| compound | symmetry | system | measured | theory | remark | result |
|---|---|---|---|---|---|---|
| lead cadmium tin sulfide Pb$_2$Cd$_2$SnS$_5$ | R$\bar{3}$m, No. 166 | - | - | r²SCAN | - | a 4.045 Å; cell length c 49.80 Å |
| Sc4In2O | I4/mmm | (001) surface, 22.6 Å film | - | WC | - | electronic density of states near the Fermi level (within about 0.2 eV) 0.553 states/eV per atom |
| TaW$_3$GeSi$_7$ | P4mm, No. 99 | - | - | SevenNet-l3i5 (machine-learned potential) | - | modulus of rigidity (Hill average) 93.17 GPa; polycrystalline Young's modulus (Hill) 244.1 GPa; elastic stiffness c11 358.5 GPa; elastic stiffness c12 142.9 GPa; elastic stiffness c13 119.7 GPa; elastic stiffness c33 448.1 GPa |
| Mg-Sc-Ti-Co compound MgScTi$_4$Co$_6$ | I4/mmm, No. 139 | - | - | PBEsol+DMFT | - | computed bandgap 0.00 eV |
| cubic perovskite SrSiO$_3$ | - | $\mathrm{Ce_{Sr}}$, 1/8 substitution | - | GGA-PBEsol | doubtful | net magnetic moment of the simulation cell (spin only) 1.477 μ_B; maximum spin magnetic moment on a single atom 1.061 μ_B |
| Ca-Rh-Pt compound Ca$_6$RhPt | Amm2, No. 38 | - | - | r²SCAN | - | electronic density of states near the Fermi level (within about 0.4 eV) 0.563 states/eV per atom |
| thallium mercury indium chloride TlHgInCl$_6$ | P312, No. 149 | - | - | LDA | doubtful: it includes the strain energy of another functional's geometry | formation energy per atom -1.07 eV atom⁻¹ |
| chalcopyrite CdSiAs2 | I-42d | - | band gap 1.6 eV | DD-RSH-CAM | - | computed widest gap in the density of states around E$_F$ 1.260 eV; computed HOMO-LUMO gap 1.260 eV |